Simulation summary

At the rVV10 level, YSI in No. 59 shows a lowest optical phonon at the zone centre (negative if imaginary) of 40.13 cm⁻¹. At the SevenNet-l3i5 (machine-learned potential) level, YAuOS in No. 166 (remark: without LO-TO splitting) shows a highest zone-center phonon of 442 cm⁻¹. At the PET-MAD-S 1.6 (machine-learned potential) level, Cd3Zn3SeTe5 in No. 156 (at p = 0.5 GPa) shows a lowest optical phonon at the zone centre (negative if imaginary) of 20.58 cm⁻¹. According to OFR2, indium tin antimonide (InSnSb2) in No. 166 has a formation energy of -0.03 eV per atom. At the OFR2 level, gold indium tin antimonide (Au2InSnSb2) in No. 160 (remark: doubtful: it relaxed to a cell whose proportions differ from the given one's by over 8%) shows a volume of 25.2 Å³ per atom. According to PBEsol+D3, Bi2OS2 in No. 129 (+3% (110) biaxial strain, out-of-plane dimension fixed) has a calculated band gap of 0.80 eV. When unstrained Bi2OS2 (tetragonal layered, CeOBiS2 type, P4/nmm) is measured, the band gap is 0.99 eV (powder, diffuse reflectance). According to GGA-PBEsol, FeIn intermetallic in No. 123 (remark: without LO-TO splitting) has a highest zone-center phonon of 215 cm⁻¹. At the MACE-MPA-0 (machine-learned potential) level, yttrium scandium oxide (YSc3O6) in No. 148 shows a volume of 13.5 Å³ per atom. At the HSE level, kesterite Cu2ZnGeS4 in No. 82 (under biaxial strain of -1.5% in the (110) plane) shows a lowest optical phonon at the zone centre (negative if imaginary) of 73.18 cm⁻¹. At the HSE level, ordered Cd0.75Hg0.25S0.75Te0.25 in No. 25 shows a calculated band gap of 0.93 eV. At the HISS level, MoZn2Al intermetallic in No. 123 (shear strain of +4.5% between the [100] and [001] directions) shows a calculated band gap of 0.00 eV. According to r²SCAN, strontium lead tin oxide (SrPbSn2O6) in No. 146 (+0.8% [0001] uniaxial strain) has a lowest optical phonon at the zone centre (negative if imaginary) of 92.38 cm⁻¹, a mean electronic relative permittivity of 4.248, a long-wavelength refractive index (mean over directions) of 2.061 and a birefringence (extraordinary less ordinary index) of -0.030. According to GGA-PBEsol, cesium lead iodide (CsPbI3) in No. 63 has a formation energy of -1.20 eV per atom. As measured, CsPbI3 (Pnma) has a formation enthalpy of -538.9 kJ/mol (solution calorimetry in DMSO). According to GGA-PBEsol, Hf2Mo intermetallic in No. 164 has a calculated band gap of 0.00 eV. According to r²SCAN, Ba2LaPdO6 in Fm-3m has a formation energy of -2.30 eV per atom. According to PET-OMAD-S (machine-learned potential), φ-AgIn2 (under biaxial strain of -4.5% in the (110) plane) has an energy relative to the unstrained cell of 27.19 meV/atom and a mean in-plane stress, positive in tension of -4.962 GPa.